We ran PBE on RuCoNi (space group P21/m) ((100) plane strained biaxially by +1%) and found that its net magnetic moment is 0.51 μB per atom. When In5GaN6 (space group P3m1) (-1.5% biaxial strain in the (0001) plane) is calculated with PET-OMat-S (machine-learned potential), the energy relative to the unstrained cell is 5.425 meV/atom and the mean in-plane stress, positive in tension is -3.826 GPa. When TeGeO4 (space group Cmmm) is calculated with SevenNet-0 (machine-learned potential), the shear modulus (Hill average) is 62.93 GPa and the Young's modulus (Hill average) is 168.0 GPa. When CdCoF4 (space group Cmmm) is calculated with PBEsol, the density is 5.146 g/cm³, the mean distance to the nearest neighbour is 2.051 Å, the lattice constant a is 6.926 Å, the lattice constant b is 6.947 Å, the lattice constant c is 3.318 Å and the mean distance from the Co site to its 6 nearest neighbours is 2.042 Å. When a sheet of CdI2 (+0.8% biaxial strain in its plane) is calculated with MS2, the ionization potential is 6.61 eV. We ran r2SCAN+D3(BJ) on PbZnSSe (space group P3m1) and found that its computed band gap is 0.49 eV. We ran PBEsol on RuNi3Ge2Si2 (space group Pm) and found that its density of states within about 0.2 eV of the Fermi level is 0.254 states/eV per atom. When Mg5ZnO6 (space group Cmmm) is calculated with PBEsol+D3, the volume is 9.4 Å³ per atom. We ran r2SCAN on VCuO4 (space group Imma) (under uniaxial strain of +3% in the [001] direction) and found that its computed band gap is 0.40 eV. We ran SevenNet-0+D3(BJ) (machine-learned potential) on HfTiS4 (space group P2/m) (pressurized to 1 GPa) and found that its volume is 19.2 Å³ per atom. When Sn2SSe (space group R-3m) is calculated with PBEsol, the shear modulus (Hill average) is 32.56 GPa, the Young's modulus (Hill average) is 82.41 GPa, the elastic constant C11 is 100.6 GPa, the elastic constant C12 is 30.12 GPa, the elastic constant C13 is 45.79 GPa and the elastic constant C33 is 82.75 GPa. When HgIn2Te4 (space group Aem2) is calculated with PBEsol, the energy relative to the I-4 order is 8.335 meV/atom. We ran r2SCAN on Ta4WTi2C7 (space group Cm) and found that its volume is 10.8 Å³ per atom. When KLaHf2O6 (space group P4/mmm) is calculated with PBEsol, the elastic constant C33 is 380.6 GPa, the elastic constant C44 is 76.56 GPa, the Poisson's ratio (Hill average) is 0.270, the longitudinal speed of sound in a polycrystal is 6.331 km/s, the transverse speed of sound in a polycrystal is 3.554 km/s and the elastic Debye temperature is 493.6 K. We ran PBEsol on SbAlPAs (space group Pmm2) and found that its computed band gap is 0.00 eV. When Mg14SnSb (space group Amm2) ((001) plane strained biaxially by -1.2%) is calculated with PBEsol, the density of states within about 0.4 eV of the Fermi level is 0.425 states/eV per atom and the mean in-plane stress, positive in tension is -1.121 GPa. When Mg2SrSn2S5 (space group I4/mmm) is calculated with SevenNet-0 (machine-learned potential) (remark: without LO-TO splitting), the highest zone-center phonon frequency is 337 cm⁻¹. When Zn6SeS2Te3 (space group P31m) is calculated with Stillinger-Weber (force field), the lowest optical phonon at the zone centre (negative if imaginary) is 80.90 cm⁻¹. When L12 CoNi3 (space group Pm-3m) is calculated with PET-OMat-S (machine-learned potential), the volume is 10.8 Å³ per atom. When Ga5AlN6 (space group P31m) ((0001) plane strained biaxially by +3%) is calculated with PBEsol, the volume is 11.7 Å³ per atom. We ran PET-OMAD-S (machine-learned potential) on Hf2VCN2 (space group Imm2) (-3% biaxial strain in the (010) plane) (remark: not the ground state) and found that its energy relative to the unstrained cell is 39.91 meV/atom and its mean in-plane stress, positive in tension is -21.53 GPa. When H4NF (space group P63mc) is calculated with PBE+D3, the mean electron effective mass is 1.55 electron masses. When MnAl2B6 (space group R-3m) is calculated with PBE, the density is 3.959 g/cm³, the mean distance to the nearest neighbour is 1.913 Å, the lattice constant a is 5.142 Å, the lattice constant c is 9.551 Å and the mean distance from the Mn site to its 12 nearest neighbours is 2.337 Å. When HfSnO4 (space group P-4m2) is calculated with GW (G0W0@LDA), the computed smallest direct gap is 3.227 eV. When InGaAlN3 (space group Imm2) ((001) plane strained biaxially by +2.4%) is calculated with PBEsol, the volume is 12.5 Å³ per atom. We ran PBEsol on ZrWN2 (space group P-6m2) and found that its volume is 10.9 Å³ per atom. We ran CHGNet 0.3.0 (machine-learned potential) on HfNbV2O8 (space group P2) and found that its volume is 12.8 Å³ per atom. We ran PBEsol on niobium(V) oxide (space group Pmm2) and found that its volume is 12.3 Å³ per atom. Experiment gives Nb2O5 (C2/c) a volume of 11.91 Å³/atom (diffraction). When Be5ZnO6 (space group Cm) is calculated with RPBE (remark: doubtful), the hole mass (harmonic mean over directions) is 1.671 m_e. When InGaScAlO6 (space group Cm) ((001) plane strained biaxially by -1.2%) is calculated with r2SCAN, the hole mass (harmonic mean over directions) is 2.629 m_e. When AgInCl4 (space group C2/m) is calculated with HSE06, the computed band gap is 2.69 eV. We ran PBEsol on HfWSi4 (space group Amm2) and found that its formation energy is -0.30 eV per atom.